Computed values

In experiments on TiCo2 (Fd-3m), the volume is 12.55 Å³/atom (diffraction). According to DFT-PBEsol, C15 TiCo₂ (space group Fd-3m) has a mean atomic volume of 12 Å³/atom.
At the r²SCANh level, TaVO₅ (space group Pmc2₁) (keeping the TaNbO₅ lattice) shows a calculated Eg of 2.3 eV.
According to DFT (LDA), NiPS3 (space group C2/m) (+1% biaxial strain in the (001) plane, other dimensions held) (remark: doubtful: the gap is so narrow that the bands may be inverted) has an electron effective mass of 1.21 m0.
According to DFT-r2SCAN, TaNbN (space group P4/nmm) (remark: doubtful: it includes the strain energy of another functional's geometry) has an E_f of -0.8 eV/atom.
At the DFT-PBE level, Pb₂HfSnO₆ (space group P4/mmm) shows an E_f of -2.0 eV/atom.
At the PET-MAD-S 1.6 (machine-learned potential) level, ordered Zr₁.₅Ti₀.₅N (space group Pm) shows a bulk modulus B0 of 162 GPa.
At the PET-OMat-S (machine-learned potential) level, CsCuCl₂ (space group Cmcm) (remark: without LO-TO splitting) shows a highest-frequency Γ mode without LO–TO splitting of 252 1/cm.
According to DFT-PBEsol, Al₂GaP₂As (space group P3m1) has a modulus of rigidity (Hill average) of 45.39 GPa, an isotropic Young's modulus in the Voigt–Reuss–Hill (VRH) scheme of 114.7 GPa, an elastic stiffness coefficient c11 of 149.8 GPa, an elastic stiffness coefficient c12 of 50.34 GPa and an elastic stiffness coefficient c13 of 41.68 GPa.
According to DFT-PBE, SrPbTi₂O₆ (space group P4/mmm) (remark: doubtful) has an electron effective mass of 0.65 m0.
According to PBE+D3(BJ), V₂Sn₂S₇Se (space group P3m1) has an E_f of -0.6 eV/atom.
According to MACE-MPA-0 (machine-learned potential), ordered Cd₀.₅Zn₀.₅Te (space group R3m) (-0.75% equibiaxial strain in (0001)) has a strain-induced change in total energy of 0.891 meV atom⁻¹ and a mean in-plane stress (negative in compression) of -0.581 GPa.
In the lab, Ni3Sb (Pmmn) shows a volume of 13.02 Å³/atom (diffraction). At the PET-OMat-S (machine-learned potential) level, beta-Ni3Sb (space group Fm-3m) shows a mean atomic volume of 13 Å³/atom.
According to DFT-PBEsol, LuGaO₃ (space group P3m1) (-1.2% equibiaxial strain in (0001)) (remark: without LO-TO splitting) has a highest-frequency Γ mode without LO–TO splitting of 692 1/cm.
In experiments on SrSnO3 (Pnma), the volume is 13.13 Å³/atom (diffraction). According to DFT-r2SCAN, cubic SrSnO3 (space group Pm-3m) has a mean atomic volume of 13 Å³/atom.
According to rVV10, ordered W₀.₅Mo₀.₅Te₂ (space group Pm) has an electronic DOS in a window of about ±0.4 eV centered on the Fermi energy of 0.332 states/eV per atom.
At the SevenNet-l3i5 (machine-learned potential) level, LaLuAl2O6 (space group P4/mmm) shows a mean atomic volume of 10 Å³/atom.